Ta3NiSi4 (Pm) by GGA-PBEsol => DOS within ~0.2 eV of EF 0.436 states/eV per atom
Ca2N (R-3m), at 3 GPa by GGA-PBEsol => DOS within ~0.2 eV of EF 0.298 states/eV per atom, average Fermi velocity 4.634 10⁵ m/s, Drude plasma energy ħω_p averaged over directions 2.755 eV, ab-plane unscreened plasma frequency 3.285 eV, c-axis Drude plasma frequency 1.088 eV, mean ρ0 × λ over crystal directions 30.18 10⁻¹⁶ Ω m²; vs lab value: Ca2N (R-3m) at ambient pressure: plasma energy 2.78 eV (Drude-Lorentz fit to reflectivity)
PbSiGe2 (R3m), -2% uniaxial strain along [1-100] by LAK => DOS within ~0.2 eV of EF 0.103 states/eV per atom
GeTiSe4 (Cmmm) by BLYP => DOS within ~0.2 eV of EF 0.626 states/eV per atom
ScNbH2 (Pmmm) by RPBE => DOS within ~0.2 eV of EF 0.456 states/eV per atom, average Fermi velocity 3.190 10⁵ m/s
CaPbNb2O6 (P4/mmm) by GGA-PBE => DOS within ~0.2 eV of EF 0.327 states/eV per atom
Y2ZrNb (Pmm2) by LDA => DOS within ~0.2 eV of EF 1.201 states/eV per atom, average Fermi velocity 2.496 10⁵ m/s
LiHf5 (P-62m) by LDA => DOS within ~0.2 eV of EF 1.154 states/eV per atom
Nb (Im-3m) by GGA-PBE => DOS within ~0.2 eV of EF 1.546 states/eV per atom, average Fermi velocity 5.509 10⁵ m/s
NbSnS2Se2 (Cm), +3.6% shear strain between [010] and [100] by r2SCAN+D3(BJ) => DOS within ~0.2 eV of EF 0.378 states/eV per atom, total energy per atom referenced to zero strain 2.094 meV/atom, tangential stress 0.684 GPa
B2 ZrRu, at 5 GPa by GGA-PBEsol => DOS within ~0.2 eV of EF 0.295 states/eV per atom, average Fermi velocity 6.589 10⁵ m/s, temperature of fusion (T_fus) 2540 K; vs lab value: ZrRu (Pm-3m) at ambient pressure: melting point 2403 K
Mn3AlSi (Pm-3m), at 10 GPa by r²SCAN => DOS within ~0.2 eV of EF 0.469 states/eV per atom, spin polarization near EF -44.40 %, largest atomic spin magnetic moment 3.290 μ_B
WReSe4 (P-6m2) by optB88-vdW => DOS within ~0.2 eV of EF 0.652 states/eV per atom, shear modulus (VRH average) 20.38 GPa, VRH-averaged elastic modulus E 51.67 GPa, elastic constant C11 87.81 GPa, elastic constant C12 34.26 GPa, elastic constant C13 15.25 GPa
CoAl4 (Ccce) by RPBE => DOS within ~0.2 eV of EF 0.671 states/eV per atom
Ag2HgSn (F-43m) by r²SCAN => DOS within ~0.2 eV of EF 0.396 states/eV per atom, average Fermi velocity 10.00 10⁵ m/s
LuYZrTa (Pmm2), -0.75% biaxial strain in the (001) plane by revTPSS => DOS within ~0.2 eV of EF 1.086 states/eV per atom, average Fermi velocity 2.416 10⁵ m/s